Calculated properties

| Formula | Symmetry | Case | Theory | Volume [Å³/atom] | expt. |
|---|---|---|---|---|---|
| hafnium vanadium oxide (HfVO4) | Pmn21, #31 | - | MACE-MPA-0 (machine-learned potential) | 13.0 | - |
| Fe-Cu compound Fe3Cu | Cmmm, #65 | - | PET-OMat-S (machine-learned potential) | 11.7 | - |
| Fe4GaAlB4 | Cmmm | no spin | DFT (PBE) | 9.1 | - |
| Pb2Ti2P3F3 | Pmmm, #47 | ε_biax = -1.5% in the (001) plane | SevenNet-0 (machine-learned potential) | 17.3 | - |
| ordered Ga0.6Al0.4P0.8As0.2 | Cm, #8 | [001] axis strained uniaxially by +2% | PET-MAD-S 1.6+D3(BJ) (machine-learned potential) | 20.8 | - |
| NiRhCo2 | R-3m | - | MACE-MPA-0 (machine-learned potential) | 12.1 | - |
| Ti5RuAlC3 | R3m | +1% uniaxial strain along [0001] | DFT (PBE) | 12.8 | - |
| Li-Pd-Ga compound LiPdGa2 | Fm-3m, #225 | - | DFT (r2SCAN) | 14.3 | volume = 13.87 Å³/atom (diffraction) |
| In3GaS4 | I422 | - | PET-MAD-S 1.6 (machine-learned potential) | 24.5 | - |
| Bi2S2Te | I41md, #109 | - | DFT (PBE) | 36.4 | - |
| W3VGeSi7 | Cm, #8 | - | PET-OMat-S (machine-learned potential) | 13.7 | - |
| BaSrCr2O6 | Fm-3m | +1% biaxial strain in the (001) plane | DFT (PBEsol) | 11.5 | - |
| Ag-In-Bi compound Ag3In3Bi2 | Pm, #6 | 1.5 GPa | DFT (LDA) | 22.5 | - |
| HfTa2C3 | Immm | -1.5% biaxial strain in the (001) plane | DFT (r2SCAN) | 11.2 | - |
| CdHgSeTe | P3m1 | -1.5% uniaxial strain along [0001] | DFT (PBE) | 33.0 | - |
| terbium bismuth oxide (Tb2BiO2) | I4/mmm, #139 | ε_biax = -1.5% in the (100) plane | PET-OMat-S (machine-learned potential) | 20.4 | - |